First-principles data

titanium dioxide (P6_222, hexagonal) was studied in PBEsol, where its average high-frequency dielectric constant equals 3.663 and its wavenumber of the lowest-lying optical phonon at the Brillouin zone centre (negative if imaginary) equals 21.33 1/cm. In experiments on TiO2 (rutile, P42/mnm), the electronic permittivity is 7.37 (weighted mean over directions).
LiInO2 (P-6m2) was studied in PBE (remark: doubtful), where its average high-frequency dielectric constant equals 4.799 and its orientationally averaged refractive index in the long-wavelength limit equals 2.191.
Within RPBE, Al3PAs2 (Cmc2_1, orthorhombic) is found to have an average high-frequency dielectric constant of 8.764 and an orientationally averaged refractive index in the long-wavelength limit of 2.960.
strontium chloride (I4_1/amd, tetragonal) was studied in PBEsol, where its average high-frequency dielectric constant equals 2.435, its orientationally averaged refractive index in the long-wavelength limit equals 1.560 and its linear birefringence (e-ray index minus o-ray index) equals 0.001. Experiment gives SrCl2 (Fm-3m) a refractive index of 1.65 (at 589 nm). Experiment gives SrCl2 (fluorite, Fm-3m) an electronic permittivity of 2.7 (80 K).
Within PBE+D2, ordered In0.5Al0.5N (P3m1, trigonal) (remark: doubtful) is found to have an average high-frequency dielectric constant of 6.181 and an orientationally averaged refractive index in the long-wavelength limit of 2.486.
rock-salt MgSe (Fm-3m) was studied in PBEsol, where its average high-frequency dielectric constant equals 6.634. As measured, it has an electronic permittivity of 5.9 (rock salt).
ordered Hf0.5Ti0.5O2 (I-4m2, tetragonal) (uniaxial [001] strain of +3%) was studied in PBEsol, where its average high-frequency dielectric constant equals 5.386, its orientationally averaged refractive index in the long-wavelength limit equals 2.321 and its linear birefringence (e-ray index minus o-ray index) equals -0.142. Experiment gives Hf0.5Ti0.5O2 (orthorhombic, Pbcn) a refractive index of 2.2 (film, at 550 nm, annealed, XPS Hf:Ti 0.38:0.62).
Within PBEsol, cubic barium stannate (Pm-3m, cubic) (initial symmetry R3m) (remark: doubtful) is found to have an average high-frequency dielectric constant of 5.117. In experiments on it, the electronic permittivity is 3.3 (cubic perovskite, single crystal).
sodium chloride (P6_3/mmc, hexagonal) (starting prototype: wurtzite) was studied in PBE, where its average high-frequency dielectric constant equals 2.177, its orientationally averaged refractive index in the long-wavelength limit equals 1.476 and its linear birefringence (e-ray index minus o-ray index) equals 0.030. In the lab, NaCl (Fm-3m) shows an electronic permittivity of 2.25 (table mostly at 300 K) and a refractive index of 1.5 (at 2500 nm).
Sr2HfPbO6 (P4/mmm, tetragonal) was studied in PBEsol (remark: doubtful), where its average high-frequency dielectric constant equals 4.981 and its orientationally averaged refractive index in the long-wavelength limit equals 2.232.
Within PBEsol, rock-salt cesium bromide (under 1 GPa pressure) is found to have an average high-frequency dielectric constant of 2.768. Measurements on CsBr (Pm-3m) at ambient pressure find an electronic permittivity of 2.78 (square of refractive index).
lithium bismuthide (P6_3/mmc, hexagonal) (-2.4% [0001] uniaxial strain, lateral dimensions fixed) was studied in PBE (remark: doubtful), where its average high-frequency dielectric constant equals 10.10 and its orientationally averaged refractive index in the long-wavelength limit equals 3.179.
Within PBEsol, TlI-type silver chloride is found to have an average high-frequency dielectric constant of 5.951 and an orientationally averaged refractive index in the long-wavelength limit of 2.439. When AgCl (Fm-3m) is measured, the refractive index is 2 (rounded). When AgCl (NaCl type, Fm-3m) is measured, the electronic permittivity is 4 (infrared reflectivity oscillator fit).
Within PBE, YSc2InN4 (P2/m, monoclinic) (uniaxial [001] strain of +0.5%) (remark: doubtful) is found to have an average high-frequency dielectric constant of 10.16 and an orientationally averaged refractive index in the long-wavelength limit of 3.187.
ordered Cd0.5Zn0.5S (P3m1, trigonal) was studied in PBE (remark: doubtful), where its average high-frequency dielectric constant equals 6.106 and its orientationally averaged refractive index in the long-wavelength limit equals 2.471.
strontiofluorite (strontium fluoride) was studied in PW91, where its average high-frequency dielectric constant equals 2.215, its orientationally averaged refractive index in the long-wavelength limit equals 1.488 and its linear birefringence (e-ray index minus o-ray index) equals 0.000. As measured, it has an electronic permittivity of 2.07 (fluorite) and a refractive index of 1.442 (at 589 nm, 298 K).
Within PBE, zinc oxide ([11-20]–[0001] shear strain: +4.5%) (remark: doubtful) is found to have an average high-frequency dielectric constant of 4.990. Experimentally, unstrained ZnO (wurtzite, P63mc) has an electronic permittivity of 3.72 (low temperature).
ordered AlAs0.5P0.5 (P-4m2, tetragonal) (-1.5% [110] uniaxial strain, lateral dimensions fixed) was studied in PBE+D3(BJ), where its average high-frequency dielectric constant equals 8.781.
MgCdTe2 (P3m1) was studied in PBEsol (remark: doubtful), where its average high-frequency dielectric constant equals 6.975 and its orientationally averaged refractive index in the long-wavelength limit equals 2.641.
Ba2ZrTiO6 (Fm-3m) (+1.5% biaxial strain in the (001) plane) was studied in PBEsol, where its average high-frequency dielectric constant equals 5.702, its orientationally averaged refractive index in the long-wavelength limit equals 2.388 and its linear birefringence (e-ray index minus o-ray index) equals 0.015.
Al5NP4 (Imm2, orthorhombic) was studied in PBE (remark: doubtful), where its average high-frequency dielectric constant equals 8.444.
GeTiO4 (Cmmm, orthorhombic) was studied in PBEsol (remark: doubtful), where its average high-frequency dielectric constant equals 5.975 and its orientationally averaged refractive index in the long-wavelength limit equals 2.444.
Within PBEsol, lithium nitride (P6/mmm, hexagonal) (+2% (0001) biaxial strain) (remark: doubtful) is found to have an average high-frequency dielectric constant of 5.939 and an orientationally averaged refractive index in the long-wavelength limit of 2.437. Measurements on unstrained Li3N (P6/mmm) find a refractive index of 2.12 (at 589 nm, only one index listed).
zinc-blende CdS (F-43m) was studied in PBE+D3(BJ) (remark: doubtful), where its average high-frequency dielectric constant equals 6.264 and its orientationally averaged refractive index in the long-wavelength limit equals 2.503. As measured, it has an electronic permittivity of 5.27 (zincblende) and a refractive index of 2.5 (hawleyite, at 589 nm).
Within PBEsol, half-Heusler TiPdSn (remark: doubtful) is found to have an average high-frequency dielectric constant of 23.22 and an orientationally averaged refractive index in the long-wavelength limit of 4.819.
Cd2ZnS3 (Imm2, orthorhombic) (under 1.5 GPa pressure) was studied in PBE (remark: doubtful), where its average high-frequency dielectric constant equals 6.120 and its orientationally averaged refractive index in the long-wavelength limit equals 2.474.
Within PBEsol, thorium oxyselenide (P4/nmm, tetragonal) (remark: doubtful) is found to have an average high-frequency dielectric constant of 8.648 and an orientationally averaged refractive index in the long-wavelength limit of 2.941.
zinc-blende boron nitride was studied in revPBE+D3(BJ), where its average high-frequency dielectric constant equals 4.622. When it is measured, the electronic permittivity is 4.5.
wurtzite zinc sulfide (P6_3mc, hexagonal) was studied in LDA, where its average high-frequency dielectric constant equals 6.124, its orientationally averaged refractive index in the long-wavelength limit equals 2.475 and its linear birefringence (e-ray index minus o-ray index) equals 0.025. Measurements on ZnS (F-43m) find a refractive index of 2.364 (at 600 nm, minimum deviation in a prism). Measurements on ZnS (phase not stated) find an electronic permittivity of 5.13. Measurements on ZnS (wurtzite, P63mc) find a size of the birefringence of 0.02.
YInN2 (R-3m) was studied in PBE (remark: doubtful), where its average high-frequency dielectric constant equals 9.964 and its orientationally averaged refractive index in the long-wavelength limit equals 3.157.
Within AM05, Ba2HfPbO6 (I4/m, tetragonal) is found to have an average high-frequency dielectric constant of 5.173, an orientationally averaged refractive index in the long-wavelength limit of 2.274 and a linear birefringence (e-ray index minus o-ray index) of 0.022.
Within PBEsol, KF (Fm-3m) (+0.5% uniaxial strain along [111]) is found to have an average high-frequency dielectric constant of 2.018, an orientationally averaged refractive index in the long-wavelength limit of 1.421 and a linear birefringence (e-ray index minus o-ray index) of 0.000. As measured, unstrained KF (Fm-3m) has an electronic permittivity of 1.85 and a refractive index of 1.355 (long-wavelength limit, n infinity).